DFT results

Formula  Symmetry  System  lab value  Method  Result
orthorhombic Be2PH  Pmc21  -  -  r²SCAN-L  mean shielding of ³¹P 765 ppm; spread of ³¹P's shielding between its sites 41 ppm
orthorhombic LiAgGa2S4  Pmn21  -  -  r2SCAN meta-GGA  formation energy -0.90 eV per atom
monoclinic La2Si2P5H  P21  (100) facet  -  r2SCAN meta-GGA  surface energy 0.69 J/m²
tetragonal Rb5PdO2Te  P4/mmm  -  -  r²SCAN+rVV10  bulk modulus 24 GPa
ScTi3N3  Cm  (201) surface  -  r2SCAN meta-GGA  surface energy 2.06 J/m²
monoclinic NaCaSnCl3F2  Cm  -  -  r2SCAN meta-GGA  density 2.65 g/cm³; energy above competing phases 151 meV/atom; cohesive energy 3.91 eV/atom
orthorhombic Tl2BaSnTe4  Ama2  -  -  HSE06 hybrid DFT  calculated band gap 1.21 eV
orthorhombic CdNiPd2O6  Cmmm  temperature: 300  -  Boltzmann equation in r²SCAN+U  mean lattice thermal conductivity in r2SCAN+U at 300 K 33.8 W/(m K); lattice thermal conductivity in its worst direction at 300 K by the Boltzmann equation in r2SCAN+U 29.44 W/(m K); ratio of the best direction's lattice thermal conductivity to the worst's at 300 K by the Boltzmann equation in r2SCAN+U 1.38; mean width of the phonons, as a share of their frequency, at 300 K by the Boltzmann equation in r2SCAN+U 0.62 %; share of the lattice thermal conductivity that is tunnelling between modes at 300 K by the Boltzmann equation in r2SCAN+U 0.58 %
trigonal CuBe4O4F  P3m1  -  -  r²SCAN+U  lattice thermal conductivity along a at 300 K by the Boltzmann equation in r2SCAN+U 83.20 W/(m K); lattice thermal conductivity along b at 300 K by the Boltzmann equation in r2SCAN+U 83.20 W/(m K); lattice thermal conductivity along c at 300 K by the Boltzmann equation in r2SCAN+U 17.07 W/(m K); lattice thermal conductivity in its best direction at 300 K by the Boltzmann equation in r2SCAN+U 83.20 W/(m K); free path beyond which half of the heat is carried at 300 K by the Boltzmann equation in r2SCAN+U 38.5 nm; mean lattice thermal conductivity with one isotope of each element at 300 K by the Boltzmann equation in r2SCAN+U 62.07 W/(m K)
orthorhombic GeSiO4  Cmmm  temperature: 300  -  Boltzmann equation in r²SCAN  mean lattice thermal conductivity at 300 K by the Boltzmann equation in r2SCAN 53.62 W/(m K); lattice thermal conductivity in r2SCAN at 300 K in the worst direction 42.1 W/(m K); ratio of the best direction's lattice thermal conductivity to the worst's at 300 K by the Boltzmann equation in r2SCAN 1.64; mean width of the phonons, as a share of their frequency, at 300 K by the Boltzmann equation in r2SCAN 0.69 %; share of the lattice thermal conductivity that is tunnelling between modes at 300 K by the Boltzmann equation in r2SCAN 0.61 %
Ag2GeTe3  Cc  -  -  r2SCAN meta-GGA  net magnetic moment 0.00 μB per atom
K2MoO4  C2/m  -  volume = 18.21 Å³/atom (diffraction)  r²SCAN+rVV10  volume 17.6 Å³ per atom
orthorhombic Cs2Au2Cd  Immm  -  -  r2SCAN meta-GGA  ratio of the second-greatest to the greatest of the three principal plasma energies 0.98; share of sunlight that a flat surface absorbs 52 %; plasmonic quality −ε1/ε2 at 1550 nm 1.47; reflectance at 1550 nm 71 %; contrast of the reflectance between polarisations at 1550 nm 42 points
tetragonal Zr2TaNb6Pb  P4/mmm  spin-paired calculation  -  r2SCAN meta-GGA  formation energy -0.02 eV per atom
PtZr4N3  P63/mmc  -  -  r2SCAN meta-GGA  shear modulus 94 GPa; Young's modulus 246 GPa
orthorhombic Mn3B4  Immm  -  volume = 8.24 Å³/atom (diffraction)  r2SCAN meta-GGA  volume 8.1 Å³ per atom
orthorhombic Ag2GeTe2Se  Cmc21  -  -  r²SCAN+rVV10  shear modulus 13 GPa; Young's modulus 35 GPa
Fe9AsTe7  P4mm  -  -  r2SCAN meta-GGA  net magnetic moment 0.00 μB per atom
zinc-blende BeS  F-43m  -  -  a fit to the RPA's screening (on r²SCAN's bands)  inverse range of the screening 1.33 Å⁻¹
orthorhombic Tl2CuAuO2  F222  (001) facet  -  r²SCAN+U  surface energy 0.23 J/m²
WSiO4  I41/amd  -  -  r²SCAN+U  volume 10.6 Å³ per atom
VCoSi  Pnma  -  -  r2SCAN meta-GGA  net magnetic moment 0.00 μB per atom
rhombohedral Ni13O14  R-3  -  -  r2SCAN meta-GGA  net magnetic moment 0.00 μB per atom
orthorhombic Al2TiO5  Pnma  temperature: 300  Al2TiO5 (orthorhombic, Cmcm): thermal conductivity = 2 W/(m K) (ceramic, 293 K)  Boltzmann equation in r²SCAN  mean lattice thermal conductivity in r2SCAN at 300 K 13.2 W/(m K); lattice thermal conductivity in its worst direction at 300 K by the Boltzmann equation in r2SCAN 12.34 W/(m K); mean width of the phonons, as a share of their frequency, at 300 K by the Boltzmann equation in r2SCAN 2.20 %; share of the lattice thermal conductivity that is tunnelling between modes at 300 K by the Boltzmann equation in r2SCAN 7.00 %
tetragonal Cu6AgZn6  I4/mmm  (112) facet  -  r2SCAN meta-GGA  surface energy 1.35 J/m²
tetragonal Ca2H2Te  I4/mmm  (103) facet  -  r2SCAN meta-GGA  ionization potential 3.80 eV
Cs4HgGa12Sb6P4  I-42m  -  -  r2SCAN meta-GGA  volume 26.3 Å³ per atom
Hf2O  Pnnm  -  -  r2SCAN meta-GGA  resistivity at 300 K 26.2 μΩ cm
orthorhombic Pd3SnO8  Pmn21  -  -  r2SCAN meta-GGA  density 7.20 g/cm³; energy above competing phases 16 meV/atom; cohesive energy 3.98 eV/atom
cubic Cs3AsTe3  P213  (100) facet  -  r²SCAN+rVV10  ionization potential 3.81 eV
trigonal Y3C2  P-3m1  -  -  anisotropic Eliashberg theory in r²SCAN  superconducting temperature by anisotropic Eliashberg theory in r2SCAN, with any correction for spin-orbit coupling 0.0 K
triclinic Fe9O10  P-1  -  Fe0.9O (alloy, Fm-3m): saturation magnetisation = 0.276 T (low temperature, anomalous ferromagnetic-like off-stoichiometric sputtered film, antiferromagnetic in bulk, SQUID magnetometry)  r²SCAN+U  largest atomic moment 3.93 μB; magnetisation 0.35 T; lead of parallel spins over the best other order -45 meV per magnetic atom